| formula | space group | system | method | remark | calculated bandgap [eV] | experiment |
|---|---|---|---|---|---|---|
| TiRu3O8 | P2/m, monoclinic | biaxially strained by -2% in the (001) plane | r²SCAN+D3(BJ) | - | 0.0 | - |
| Co4HfZrSi4 | Cmmm, orthorhombic | biaxially strained by +1.5% in the (001) plane | DFT (PBE) | - | 0.0 | - |
| brucite MgH2O2 | - | - | rev-vdW-DF2 | - | 4.3 | - |
| Hf2ZrSe6 | P-3m1, trigonal | biaxially strained by +1.6% in the (0001) plane | GW (G0W0@PBEsol) | - | 0.8 | - |
| NbW3 | Fm-3m, cubic | - | DFT (PBE) | - | 0.0 | - |
| CdZn3Te4 | P3m1, trigonal | biaxially strained by +2.4% in the (0001) plane | PBE0@PBE | - | 2.4 | - |
| Hg2ZnTe3 | C2, monoclinic | - | revPBE | - | 0.4 | - |
| Zn3S2Se | P3m1, trigonal | - | HSE06@PBE | - | 2.5 | - |
| Li2TaNbO6 | Pmm2, orthorhombic | - | PBE0@PBE | - | 4.5 | - |
| Al2CS | R3m | -3.6% biaxial strain in the (0001) plane | HSE06@PBE | - | 1.5 | - |
| PbSnBi2 | R3m, rhombohedral | - | revPBE+D3(BJ) | - | 0.0 | - |
| quartz (SiO2) | P3_221, trigonal | - | hybrid DFT (HSE06) | - | 7.5 | band gap 9.0 eV (quartz, approximate) |
| Fe3Pb2 | R-3m | - | DFT (LDA) | - | 0.0 | - |
| WMoB4 | R-3m, rhombohedral | biaxially strained by +1.5% in the (10-10) plane | DFT (PBEsol) | - | 0.0 | - |
| KBiHf2O6 | Pmm2, orthorhombic | - | HSE06@PBE | - | 4.9 | - |
| zinc-blende GaN | - | - | DFT (r2SCAN) | - | 2.1 | band gap 3.23 eV (β, 300 K, direct) |
| BaSrZrPbO6 | Pmmm | - | HSE03 | - | 2.9 | - |
| LiCaMg2 | P4/mmm | +1.2% biaxial strain in the (001) plane | SCAN | - | 0.0 | - |
| Al2PAs | P3m1, trigonal | - | GW (G0W0@PBE) | - | 2.4 | - |
| TiBiCo2O6 | R3 | - | DFT (PBEsol) | doubtful: the gap is so narrow that the bands may be crossed or inverted | 0.1 | - |
| η-Cu2In | P6_3/mmc, hexagonal | in the Ni2In lattice | optB88-vdW | - | 0.0 | - |
| BaCaZr2O6 | Pmm2, orthorhombic | - | HSE06@PBE | - | 5.2 | - |
| V2Co3Cu3 | C2/m, monoclinic | under uniaxial strain of -3% in the [001] direction | RPBE | - | 0.0 | - |
| HfSnTe4 | I-4 | +1.2% biaxial strain in the (001) plane | SCAN | - | 0.5 | - |
| BaSrTiSnO6 | Pmmm, orthorhombic | - | r²SCAN0 | - | 5.0 | - |
| Cs3AlO3 | P2_1/c, monoclinic | - | DFT (PBEsol) | - | 2.5 | - |
| AgCuIn4 | I422, tetragonal | +3% strain along the [001] axis, no transverse cell relaxation | DFT (r2SCAN) | - | 0.0 | - |
| Pt4S3Se5 | P3m1, trigonal | shear strain of +1.5% between the [0001] and [1-100] directions | rev-vdW-DF2 | - | 0.0 | - |
| Cu2Sb | P4/nmm, tetragonal | under uniaxial strain of -1.5% in the [110] direction | vdW-DF2 | - | 0.0 | unstrained Cu2Sb (P4/nmm): band gap 0 eV (a metal, no gap) |
| MAX-phase Mo2GaC | - | biaxially strained by +1.5% in the (0001) plane | WC | - | 0.0 | unstrained Mo2GaC (P63/mmc): band gap 0 eV (a metal, no gap) |
| YSc2InN4 | I-4m2, tetragonal | - | revPBE | - | 0.8 | - |
| Ag3Cu3Sn2 | Pmm2 | +1.5% biaxial strain in the (001) plane, other dimensions held | PW91 | - | 0.0 | - |